First-principles data

Compound	Symmetry	System	Theory	Remark	Result	measured
TiW₂NbSi₄ (titanium tungsten niobium silicide)	Pmm2	-	DFT-PBE	-	N(E) within ~0.2 eV of E_F 0.422 states/eV per atom	-
hexagonal WC	P-6m2	-	DFT-PBE	-	N(E) within ~0.2 eV of E_F 0.145 states/eV per atom	-
Hf₃C₂ (hafnium carbide)	P6₃/mmc	-	DFT (r2SCAN)	-	N(E) within ~0.2 eV of E_F 0.250 states/eV per atom	-
body-centered cubic V	-	+0.5% biaxial strain in the (110) plane	DFT-PBEsol	-	N(E) within ~0.2 eV of E_F 1.713 states/eV per atom; mean Fermi velocity ⟨v_F⟩ 4.074 10⁵ m/s; total energy per atom referenced to zero strain 0.288 meV/atom; average in-plane stress (tensile positive) 0.868 GPa	-
BaY₂CoO₅ (barium yttrium cobalt oxide)	Immm	-	DFT-PBEsol	-	N(E) within ~0.2 eV of E_F 0.191 states/eV per atom; spin polarization around the Fermi energy -42.11 %; maximum atom-resolved spin moment 1.928 μ_B	-
gamma-TiCu	P4/nmm	at 4 GPa	DFT-PBEsol	-	N(E) within ~0.2 eV of E_F 0.583 states/eV per atom; mean Fermi velocity ⟨v_F⟩ 3.929 10⁵ m/s; melting temperature T_m 1236 K	TiCu (P4/nmm) at ambient pressure: melting point 1244 K (differential scanning calorimetry)
Ti₂NCl	P-6m2	on the lattice of Ti2NBr	DFT-PBE	-	N(E) within ~0.2 eV of E_F 0.710 states/eV per atom; mean Fermi velocity ⟨v_F⟩ 2.225 10⁵ m/s	-
NbNi3	Pmmn	+1.2% biaxial strain in the (010) plane	DFT (r2SCAN)	-	N(E) within ~0.2 eV of E_F 0.621 states/eV per atom; total energy per atom referenced to zero strain 4.131 meV/atom; average in-plane stress (tensile positive) 4.847 GPa	-
rutile-type PdF2	P42/mnm	-	PW91	-	N(E) within ~0.2 eV of E_F 0.781 states/eV per atom	-
MnIrB2P2	P1	at 4 GPa	DFT (r2SCAN)	doubtful: the cells may differ in a second way, such as a distortion that only some of them made, so their differences needn't come from the stated change	N(E) within ~0.2 eV of E_F 0.104 states/eV per atom	-
Pb₄C₃Ge	R3m	-	SCAN	-	N(E) within ~0.2 eV of E_F 0.208 states/eV per atom	-
half-Heusler BiCuMg	F-43m	-	PW91	-	N(E) within ~0.2 eV of E_F 0.186 states/eV per atom; mean Fermi velocity ⟨v_F⟩ 8.039 10⁵ m/s	-
SnMoO₅ (tin molybdenum oxide)	Amm2	at 5 GPa	DFT-PBE	doubtful	N(E) within ~0.2 eV of E_F 0.132 states/eV per atom	-
Fe-Co-Ni compound Fe₃Co₂Ni	P-3m1	-	DFT (LDA)	-	N(E) within ~0.2 eV of E_F 1.254 states/eV per atom; spin polarization around the Fermi energy -73.90 %; maximum atom-resolved spin moment 2.515 μ_B	-
InTe (indium telluride)	P6₃/mmc	-	PBE+D3	-	N(E) within ~0.2 eV of E_F 0.345 states/eV per atom; arithmetic mean of the Voigt and Reuss shear moduli 23.81 GPa; Hill Young's modulus E_H 60.39 GPa; ν (Hill average) 0.268; polycrystalline P-wave velocity 3.384 km s⁻¹; transverse acoustic velocity v_T in polycrystalline form 1.905 km s⁻¹	-
Ti-Nb-Ru compound TiNbRu₂	Fm-3m	at 15 GPa	DFT-PBEsol	doubtful	N(E) within ~0.2 eV of E_F 0.744 states/eV per atom	-
Au-Mg compound Au₂Mg	I4/mmm	-	DFT (LDA)	-	N(E) within ~0.2 eV of E_F 0.314 states/eV per atom; mean Fermi velocity ⟨v_F⟩ 11.01 10⁵ m/s	-
RuNbO₄ (ruthenium niobium oxide)	Cmmm	-1% biaxial strain in the (001) plane	DFT-PBE	-	N(E) within ~0.2 eV of E_F 0.630 states/eV per atom; total energy per atom referenced to zero strain 1.642 meV/atom; average in-plane stress (tensile positive) -3.132 GPa	-
Fe-Pd compound Fe₄Pd	I4/mmm	on the lattice of Fe4Ni	revPBE	-	N(E) within ~0.2 eV of E_F 0.792 states/eV per atom; spin polarization around the Fermi energy -34.91 %; maximum atom-resolved spin moment 2.601 μ_B	-
NiCoGeSi	P4mm	-	DFT-PBEsol	doubtful	N(E) within ~0.2 eV of E_F 0.505 states/eV per atom	-
ordered Hf₀.₅Ti₀.₅MoC₂	C2/m	-3% uniaxial strain along [010], other dimensions held	r2SCAN+SOC	-	N(E) within ~0.2 eV of E_F 0.261 states/eV per atom	-
LaPd2Ge2	I4/mmm	-	MS2	-	N(E) within ~0.2 eV of E_F 0.531 states/eV per atom	-
ordered InP₀.₅Sb₀.₅	P3m1	-0.5% biaxial strain in the (0001) plane	DFT (LDA)	-	N(E) within ~0.2 eV of E_F 0.055 states/eV per atom; total energy per atom referenced to zero strain 0.507 meV/atom; average in-plane stress (tensile positive) -0.572 GPa	-
Ta-Al compound TaAl₃	Pm-3m	-	DFT-PBE	-	N(E) within ~0.2 eV of E_F 0.558 states/eV per atom; mean Fermi velocity ⟨v_F⟩ 5.641 10⁵ m/s	-
Co-Cu compound CoCu	P-6m2	+2% uniaxial strain along [11-20], other dimensions held	WC	-	N(E) within ~0.2 eV of E_F 1.039 states/eV per atom; mean Fermi velocity ⟨v_F⟩ 3.062 10⁵ m/s; spin polarization around the Fermi energy -65.74 %; maximum atom-resolved spin moment 1.587 μ_B	-
HfTi2NbN4	Pmm2	at 4.5 GPa	DFT-PBEsol	-	N(E) within ~0.2 eV of E_F 0.375 states/eV per atom	-
Cd2Co3O5	I-4m2	-	DFT (r2SCAN)	-	N(E) within ~0.2 eV of E_F 0.230 states/eV per atom; spin polarization around the Fermi energy -69.06 %; maximum atom-resolved spin moment 2.630 μ_B	-
Ag-Cu-Pt-Sn compound AgCuPtSn	F-43m	-	LDA (VWN)	-	N(E) within ~0.2 eV of E_F 0.338 states/eV per atom; mean Fermi velocity ⟨v_F⟩ 9.725 10⁵ m/s	-
ordered Zr₀.₅Ti₀.₅Si	Cmmm	-	DFT (LDA)	-	N(E) within ~0.2 eV of E_F 0.561 states/eV per atom	-
3C-RuBaO₃	-	-	DFT-PBEsol	doubtful	N(E) within ~0.2 eV of E_F 0.710 states/eV per atom; maximum atom-resolved spin moment 0.588 μ_B	-
In₂NAs	R3m	-1% biaxial strain in the (0001) plane	DFT (r2SCAN)	-	N(E) within ~0.2 eV of E_F 0.162 states/eV per atom; mean Fermi velocity ⟨v_F⟩ 3.924 10⁵ m/s; total energy per atom referenced to zero strain 1.815 meV/atom; average in-plane stress (tensile positive) -1.442 GPa	-
ZrNb₂N₃ (zirconium niobium nitride)	P-3m1	at 8 GPa	DFT-PBEsol	-	N(E) within ~0.2 eV of E_F 0.390 states/eV per atom	-